Computed values

Compound; Symmetry; Case; Functional; Result; experimental value
Pd3Zr; Pm-3m; -; DFT (LDA); "density of states within about 0.2 eV of the Fermi level 0.422 states/eV per atom; mean Fermi velocity 2.484 10⁵ m/s"; -
ZrPt5; Cmmm; -; MS-B86bl; density of states within about 0.2 eV of the Fermi level 0.773 states/eV per atom; -
Sc4B2SbTe; P-6m2; in the unit cell of Sc4C2SbTe; DFT-HSE06; density of states within about 0.2 eV of the Fermi level 0.511 states/eV per atom; -
MoTiTe4; P-6m2; -; DFT (LDA); "density of states within about 0.2 eV of the Fermi level 0.375 states/eV per atom; shear modulus (Hill average) 23.76 GPa; Young's modulus (Hill average) 60.76 GPa; elastic constant C11 96.02 GPa; elastic constant C12 38.40 GPa; elastic constant C13 24.67 GPa"; -
AlHf4P; I422; -; DFT-r2SCAN; "density of states within about 0.2 eV of the Fermi level 0.337 states/eV per atom; Drude plasma energy (mean over directions) 2.893 eV; Drude plasma energy (in the basal plane) 2.553 eV; Drude plasma energy (along c) 3.473 eV; resistivity times mean free path, ρλ (mean over directions) 26.24 10⁻¹⁶ Ω m²; resistivity times mean free path, ρλ (in the basal plane) 34.45 10⁻¹⁶ Ω m²"; -
Mo8W; I4/mmm; +3.6% biaxial (100) strain at constant perpendicular cell length; DFT-HSE06; "density of states within about 0.2 eV of the Fermi level 0.440 states/eV per atom; energy relative to the unstrained cell 81.64 meV/atom; mean in-plane stress, positive in tension 21.64 GPa"; -
Bi2SnZn; I-42d; +1.5% uniaxial deformation along [001]; DFT-HSE06; "density of states within about 0.2 eV of the Fermi level 0.024 states/eV per atom; energy relative to the unstrained cell 0.936 meV/atom; uniaxial stress, positive in tension 0.578 GPa"; -
Rh3Ag2Sb; P-3m1; -; r2SCAN+SOC; density of states within about 0.2 eV of the Fermi level 0.798 states/eV per atom; -
Ag2BaGe2; I4/mmm; -; DFT-PBEsol; density of states within about 0.2 eV of the Fermi level 0.362 states/eV per atom; -
InRe; P6/mmm; -; DFT-HSE06; "density of states within about 0.2 eV of the Fermi level 0.293 states/eV per atom; shear modulus (Hill average) 81.07 GPa; Young's modulus (Hill average) 210.1 GPa; elastic constant C11 355.1 GPa; elastic constant C12 160.8 GPa; elastic constant C13 61.43 GPa"; -
Ru3Nb2La; P4/mmm; biaxially strained by +0.8% in the (100) plane; DFT-r2SCAN; "density of states within about 0.2 eV of the Fermi level 0.615 states/eV per atom; energy relative to the unstrained cell 2.425 meV/atom; mean in-plane stress, positive in tension 2.688 GPa"; -
Ir4Ni; R-3m; -; rev-vdW-DF2; density of states within about 0.2 eV of the Fermi level 1.191 states/eV per atom; -
Li; Im-3m; -; OFR2; "density of states within about 0.2 eV of the Fermi level 0.470 states/eV per atom; mean Fermi velocity 8.507 10⁵ m/s; Drude plasma energy (mean over directions) 6.832 eV; resistivity times mean free path, ρλ (mean over directions) 9.248 10⁻¹⁶ Ω m²"; plasma energy = 6.4 eV (by fitting optical data)
Hf2NbSiC4; P3m1; -; DFT-HSE06; density of states within about 0.2 eV of the Fermi level 0.382 states/eV per atom; -
IrSnSe4; C2/m; +1.6% biaxial strain in the (100) plane, other dimensions held; vdW-DF3-opt2; density of states within about 0.2 eV of the Fermi level 0.686 states/eV per atom; -
AlCuRh2; Fm-3m; -; PBEsol+SOC; density of states within about 0.2 eV of the Fermi level 0.988 states/eV per atom; -